Calculated properties

[PBE+D3(BJ)] HfSSe (space group P3m1, no. 156): average volume per atom = 23 Å^3/atom
[rev-vdW-DF2] GeSb2Te4 (space group R3m, no. 160): average volume per atom = 31 Å^3/atom
[DFT-PBE] CoNi3Ge2Si2 (space group Pm, no. 6): average volume per atom = 13 Å^3/atom
[MACE-MPA-0 (machine-learned potential)] Li4Ta3NbO12 (space group R3, no. 146): average volume per atom = 11 Å^3/atom
[DFT-r2SCAN] V2RuCoGe2 (space group Pmn21, no. 31): average volume per atom = 13 Å^3/atom
[MACE-MPA-0 (machine-learned potential)] orthorhombic CoTe2 (space group Pnnm, no. 58): average volume per atom = 22 Å^3/atom; vs measured: volume 21.60 Å³/atom (diffraction)
[SevenNet-l3i5 (machine-learned potential)] monoclinic InGaO3: average volume per atom = 13 Å^3/atom; vs measured: InGaO3 (P63/mmc): volume 11.42 Å³/atom (diffraction)
[PET-MAD-S 1.6 (machine-learned potential)] TaMo (space group Pm-3m): average volume per atom = 17 Å^3/atom
[DFT-PBEsol] In2Ga2AsPSb2 (space group Cm): average volume per atom = 28 Å^3/atom
[PET-OMAD-S (machine-learned potential)] VGe2Sb (space group R3m, no. 160): average volume per atom = 19 Å^3/atom
[DFT-PBE] Ge6SiC (space group P3m1, no. 156): average volume per atom = 20 Å^3/atom
[rigid-ion Morse (force field)] CaMgGe4O10 (space group P1, no. 1): average volume per atom = 11 Å^3/atom
[MACE-MPA-0 (machine-learned potential)] RbRu2Ge2 (space group Fddd, no. 70): average volume per atom = 23 Å^3/atom
[MACE-MPA-0 (machine-learned potential)] NbW2Mo2 (space group Fmmm): average volume per atom = 16 Å^3/atom
[MACE-MPA-0 (machine-learned potential)] TiPdSi2 (space group Pmn21, no. 31): average volume per atom = 14 Å^3/atom
[r2SCAN+D3(BJ)] HgZnSeS (space group P3m1, no. 156): average volume per atom = 24 Å^3/atom
[DFT-PBE] AuGa (space group Pnma, no. 62): average volume per atom = 18 Å^3/atom; vs measured: volume 17.14 Å³/atom (diffraction)
[r2SCAN+rVV10] ordered In0.5Ga0.5Se (space group Cm, no. 8) (remark: doubtful: it relaxed to a cell whose proportions differ from the given one's by over 8%): average volume per atom = 26 Å^3/atom
[rev-vdW-DF2] PAsO4 (space group Pnma): average volume per atom = 13 Å^3/atom; vs measured: volume 12.71 Å³/atom (diffraction)
[PET-OMAD-S (machine-learned potential)] Al2NP (space group P3m1, no. 156): average volume per atom = 15 Å^3/atom
[PET-OMat-S (machine-learned potential)] CaCo2As2 (space group I4/mmm, no. 139): average volume per atom = 17 Å^3/atom
[PBE+D3(BJ)] gamma-InSe: average volume per atom = 29 Å^3/atom
[PW91] Ni3Sn2Sb2 (space group C2/m, no. 12): average volume per atom = 19 Å^3/atom
[DFT-PBEsol] AgB (space group P63/mmc, no. 194): average volume per atom = 12 Å^3/atom
[DFT-PBE] BaFeCoAs2 (space group I-4m2, no. 119): average volume per atom = 20 Å^3/atom
[DFT-PBE] ScAlIn2O6 (space group R3): average volume per atom = 12 Å^3/atom
[MACE-MPA-0+D3(BJ) (machine-learned potential)] beta-HgS (space group F-43m, no. 216): average volume per atom = 26 Å^3/atom; vs measured: volume 25.05 Å³/atom (diffraction)
[PET-OMat-S (machine-learned potential)] Rh3Cu2Pd (space group P-62m, no. 189): average volume per atom = 14 Å^3/atom
[RPBE] zinc-blende ZnSe (space group F-43m): average volume per atom = 24 Å^3/atom; vs measured: volume 22.76 Å³/atom (diffraction)
[MACE-MPA-0 (machine-learned potential)] ordered Hf0.2Zr0.8O2 (space group I4/m, no. 87): average volume per atom = 11 Å^3/atom
[PET-MAD-S 1.6 (machine-learned potential)] Cd4Te3S (space group P-43m): average volume per atom = 33 Å^3/atom
[PET-OMat-S+D3(BJ) (machine-learned potential)] wurtzite ZnTe: average volume per atom = 28 Å^3/atom; vs measured: volume 27.59 Å³/atom (diffraction)